compound & symmetry & system & method & remark & result & measured \\
\hline
Al2AgCu & P-6m2, #187 & keeping the Co2AgCu lattice & r²SCAN & - & electronic DOS in a window of about ±0.2 eV centered on the Fermi energy 0.288 states/eV per atom; mean magnitude of the group velocity on the Fermi surface 8.737 10⁵ m/s & - \\
WRuIr2 & Pmm2, #25 & uniaxially strained by -1% along [001] & PBE & - & volume per atom 14.5 Å3/atom & - \\
Mg4SnSiO8 & F-43m, #216 & - & rigid-ion Morse (force field) & - & B_0 149 GPa & - \\
PdGe & P6_3/mmc, #194 & - & RPBE & doubtful: it relaxed to a cell whose proportions differ from the given one's by over 8% & volume per atom 17.8 Å3/atom & PdGe (Pnma): volume = 15.75 Å³/atom (diffraction) \\
AlB2 & P6/mmm, #191 & - & PBEsol & - & volume per atom 8.5 Å3/atom & - \\
hcp Cu & P63/mmc & -2.4% biaxial strain in the (11-20) plane & WC & - & electronic DOS in a window of about ±0.2 eV centered on the Fermi energy 0.316 states/eV per atom; mean magnitude of the group velocity on the Fermi surface 9.715 10⁵ m/s; average in-plane stress (tensile positive) -5.712 GPa & - \\
rutile TiO2 & - & - & PBEsol & - & volume per atom 10.3 Å3/atom & volume = 10.40 Å³/atom (diffraction) \\
Pb2HfZrO6 & P4mm & +1.6% biaxial strain in the (110) plane & HSE06@PBE & - & calculated band gap 3.22 eV & - \\
GaAl6N7 & R3m, #160 & 20 GPa & PBEsol & - & a 3.021 Å; c-axis lattice parameter 51.80 Å; D_calc 4.010 g cm⁻³; average nearest-neighbor distance 1.844 Å; shortest Al–X distance (X in the first shell) 1.834 Å; distance from Al to its farthest first-shell neighbor 1.848 Å & - \\
SnGeO2 & P4/nmm, #129 & +4.5% biaxial strain parallel to (001) & LDA & - & lowest q = 0 optical phonon frequency ν_opt (minus sign if imaginary) -102.8 cm-1 & - \\
Ti2CoCu & P4/mmm, #123 & - & PBE & doubtful & maximum local spin moment 0.580 μB & - \\
Fe2CoNi & P4/mmm, #123 & - & PBEsol & - & total magnetic moment per atom 1.78 Bohr magnetons per atom & - \\
CaCuF3 & P2/m, #10 & - & PBE & - & heat of formation -2.64 eV/atom & - \\
KTaF6 & P4_2/mcm, #132 & - & PBEsol & - & D_calc 4.088 g cm⁻³; average nearest-neighbor distance 2.000 Å; a 5.273 Å; c-axis lattice parameter 9.760 Å; average distance from the Ta site to its 6 nearest neighbors 1.914 Å & - \\
MnFe2Ni9 & P4/mmm, #123 & -1.5% biaxial strain parallel to (110) & PBEsol & - & electronic DOS in a window of about ±0.4 eV centered on the Fermi energy 0.801 states/eV per atom; electron spin polarization in an energy window around E_F -33.65 %; maximum local spin moment 3.070 μB; strain energy 7.279 meV atom⁻¹; average in-plane stress (tensile positive) -6.907 GPa & - \\
NbNi & R-3m, #166 & - & PBEsol & - & D_calc 8.882 g cm⁻³; average nearest-neighbor distance 2.692 Å; a 2.741 Å; c-axis lattice parameter 13.06 Å; average distance from the Nb site to its 12 nearest neighbors 2.717 Å & - \\
wurtzite AlN & - & uniaxially strained by +0.5% along [0001] & r²SCAN & - & calculated band gap 4.91 eV & unstrained AlN (wurtzite, P63mc): band gap = 5.9 eV (300 K) \\
wurtzite MgO & P6_3mc, #186 & +1% biaxial strain parallel to (11-20) & PET-OMat-S (machine-learned potential) & - & volume per atom 12.3 Å3/atom & unstrained MgO (Fm-3m): volume = 9.34 Å³/atom (diffraction) \\
NbRuCo2 & P4/mmm, #123 & - & PET-OMat-S (machine-learned potential) & - & heat of formation -0.13 eV/atom & - \\
Sr2HfTiO6 & Amm2, #38 & - & PBE & - & electron effective mass m* 2.21 m_e & - \\
K2Ti6V2O17 & C2/m, #12 & - & PBE+U & - & total magnetic moment per atom 0.07 Bohr magnetons per atom & - \\
TiWO5 & I4mm, #107 & - & PBEsol & - & calculated band gap 0.69 eV & - \\
4H-SiC & P6_3mc, #186 & - & PBE & - & volume per atom 10.5 Å3/atom & SiC (R3m): volume = 10.36 Å³/atom (diffraction) \\
Ti4Ta2CN & P-3m1, #164 & - & PBE & - & calculated band gap 0.00 eV & - \\